SrP2O6 in P2_1/c; DFT (r2SCAN); pressure dependence ∂νi/∂P of the highest-frequency vibration 6.5 cm-1/GPa; Grüneisen parameter of the highest-frequency mode 0.25; minimum of −∂ln ωi/∂ln V over modes with ωi ≥ 50 cm-1 -0.1; B 52 GPa
Al4Pt4Ba3 in Cmcm; DFT (r2SCAN); pressure dependence ∂νi/∂P of the highest-frequency vibration 8.3 cm-1/GPa; Grüneisen parameter of the highest-frequency mode 1.56; minimum of −∂ln ωi/∂ln V over modes with ωi ≥ 50 cm-1 -0.4; B 65 GPa
marcasite-type NiSb2; DFT (r2SCAN); pressure dependence ∂νi/∂P of the highest-frequency vibration 5.1 cm-1/GPa; Grüneisen parameter of the highest-frequency mode 2.03; minimum of −∂ln ωi/∂ln V over modes with ωi ≥ 50 cm-1 0.6; B 96 GPa
CoTbO3 in Pnma; r2SCAN+U; pressure dependence ∂νi/∂P of the highest-frequency vibration 5.6 cm-1/GPa; Grüneisen parameter of the highest-frequency mode 1.80; minimum of −∂ln ωi/∂ln V over modes with ωi ≥ 50 cm-1 0.2; B 220 GPa
ilmenite-type ZnGeO3; DFT (r2SCAN); pressure dependence ∂νi/∂P of the highest-frequency vibration 4.3 cm-1/GPa; Grüneisen parameter of the highest-frequency mode 1.16; minimum of −∂ln ωi/∂ln V over modes with ωi ≥ 50 cm-1 0.59; B 191 GPa
ordered Sn0.5Ge0.5O2 in I4_1md; DFT (r2SCAN); pressure dependence ∂νi/∂P of the highest-frequency vibration 6.0 cm-1/GPa; Grüneisen parameter of the highest-frequency mode 1.53; minimum of −∂ln ωi/∂ln V over modes with ωi ≥ 50 cm-1 -4.3; B 211 GPa
WSc2Ba3O9 in P-3m1; DFT (r2SCAN); pressure dependence ∂νi/∂P of the highest-frequency vibration 6.6 cm-1/GPa; Grüneisen parameter of the highest-frequency mode 1.15; minimum of −∂ln ωi/∂ln V over modes with ωi ≥ 50 cm-1 -0.1; B 143 GPa
In2La2BaO7 in P4_2/mnm; DFT (r2SCAN); pressure dependence ∂νi/∂P of the highest-frequency vibration 8.0 cm-1/GPa; Grüneisen parameter of the highest-frequency mode 1.60; minimum of −∂ln ωi/∂ln V over modes with ωi ≥ 50 cm-1 0.47; B 135 GPa
CuTmSi in P6_3/mmc; DFT (r2SCAN); pressure dependence ∂νi/∂P of the highest-frequency vibration 4.7 cm-1/GPa; Grüneisen parameter of the highest-frequency mode 1.38; minimum of −∂ln ωi/∂ln V over modes with ωi ≥ 50 cm-1 0.8; B 102 GPa
CaIn2 in P63/mmc; DFT (r2SCAN); pressure dependence ∂νi/∂P of the highest-frequency vibration 7.0 cm-1/GPa; Grüneisen parameter of the highest-frequency mode 1.61; minimum of −∂ln ωi/∂ln V over modes with ωi ≥ 50 cm-1 0.7; B 44 GPa
InHg in R-3m; DFT (r2SCAN); pressure dependence ∂νi/∂P of the highest-frequency vibration 7.8 cm-1/GPa; Grüneisen parameter of the highest-frequency mode 2.10; minimum of −∂ln ωi/∂ln V over modes with ωi ≥ 50 cm-1 1.2; B 33 GPa
orthorhombic YF3; DFT (r2SCAN); pressure dependence ∂νi/∂P of the highest-frequency vibration 5.6 cm-1/GPa; Grüneisen parameter of the highest-frequency mode 1.27; minimum of −∂ln ωi/∂ln V over modes with ωi ≥ 50 cm-1 -0.5; B 116 GPa
ordered Mg0.5Cd0.5SnP2 in I-4; r2SCAN+rVV10; pressure dependence ∂νi/∂P of the highest-frequency vibration 8.7 cm-1/GPa; Grüneisen parameter of the highest-frequency mode 1.55; minimum of −∂ln ωi/∂ln V over modes with ωi ≥ 50 cm-1 -1.6; B 66 GPa
Al8Mn4Ca in I4/mmm; DFT (r2SCAN); pressure dependence ∂νi/∂P of the highest-frequency vibration 6.4 cm-1/GPa; Grüneisen parameter of the highest-frequency mode 1.41; minimum of −∂ln ωi/∂ln V over modes with ωi ≥ 50 cm-1 0.94; B 81 GPa
ThCr2Si2-type Co2LaSi2; DFT (r2SCAN); pressure dependence ∂νi/∂P of the highest-frequency vibration 3.4 cm-1/GPa; Grüneisen parameter of the highest-frequency mode 0.96; minimum of −∂ln ωi/∂ln V over modes with ωi ≥ 50 cm-1 0.91; B 106 GPa
NbP in P-6m2; DFT (r2SCAN); pressure dependence ∂νi/∂P of the highest-frequency vibration 2.4 cm-1/GPa; Grüneisen parameter of the highest-frequency mode 1.20; minimum of −∂ln ωi/∂ln V over modes with ωi ≥ 50 cm-1 1.2; B 187 GPa; vs experimental value: NbP (I41md): bulk modulus 207 GPa (synchrotron XRD in a diamond anvil cell)
CoGe in Pnma; DFT (r2SCAN); pressure dependence ∂νi/∂P of the highest-frequency vibration 3.3 cm-1/GPa; Grüneisen parameter of the highest-frequency mode 1.59; minimum of −∂ln ωi/∂ln V over modes with ωi ≥ 50 cm-1 0.5; B 146 GPa
ordered InAs0.25P0.75 in Amm2; r2SCAN+rVV10; pressure dependence ∂νi/∂P of the highest-frequency vibration 6.5 cm-1/GPa; Grüneisen parameter of the highest-frequency mode 1.35; minimum of −∂ln ωi/∂ln V over modes with ωi ≥ 50 cm-1 -1.8; B 68 GPa
CaMn3(CO3)4 in R32; r2SCAN+U; pressure dependence ∂νi/∂P of the highest-frequency vibration 4.7 cm-1/GPa; Grüneisen parameter of the highest-frequency mode 0.32; minimum of −∂ln ωi/∂ln V over modes with ωi ≥ 50 cm-1 -2.6; B 99 GPa
β-HgS in F-43m; r2SCAN+rVV10; pressure dependence ∂νi/∂P of the highest-frequency vibration 7.2 cm-1/GPa; Grüneisen parameter of the highest-frequency mode 2.70; minimum of −∂ln ωi/∂ln V over modes with ωi ≥ 50 cm-1 2.7; B 62 GPa; vs experimental value: HgS (phase not stated): bulk modulus 68.6 GPa
paratellurite (TeO2); DFT (r2SCAN); pressure dependence ∂νi/∂P of the highest-frequency vibration -0.6 cm-1/GPa; Grüneisen parameter of the highest-frequency mode -0.03; minimum of −∂ln ωi/∂ln V over modes with ωi ≥ 50 cm-1 -0.11; B 40 GPa; vs experimental value: bulk modulus 45 GPa (paratellurite, 298 K, adiabatic)
wurtzite-stannite MgCu2SiS4; DFT (r2SCAN); pressure dependence ∂νi/∂P of the highest-frequency vibration 6.8 cm-1/GPa; Grüneisen parameter of the highest-frequency mode 1.06; minimum of −∂ln ωi/∂ln V over modes with ωi ≥ 50 cm-1 -0.8; B 80 GPa
BaGe3 in P6_3/mmc; DFT (r2SCAN) (remark: In frozen waves, with the same functional and other k-points, the mode nearest to the one at 124 cm⁻¹ lies at 114, so that frequency is doubtful; In frozen waves, with the same functional and other k-points, the mode nearest to the one at 168 cm⁻¹ lies at 180, so that frequency is doubtful); pressure dependence ∂νi/∂P of the highest-frequency vibration 0.6 cm-1/GPa; Grüneisen parameter of the highest-frequency mode 0.11; minimum of −∂ln ωi/∂ln V over modes with ωi ≥ 50 cm-1 -0.5; B 41 GPa
calcite-type FeBO3; r2SCAN+U; pressure dependence ∂νi/∂P of the highest-frequency vibration 4.2 cm-1/GPa; Grüneisen parameter of the highest-frequency mode 0.66; minimum of −∂ln ωi/∂ln V over modes with ωi ≥ 50 cm-1 -0.19; B 190 GPa; vs experimental value: bulk modulus 188 GPa (synchrotron powder XRD in a diamond anvil cell at room temperature)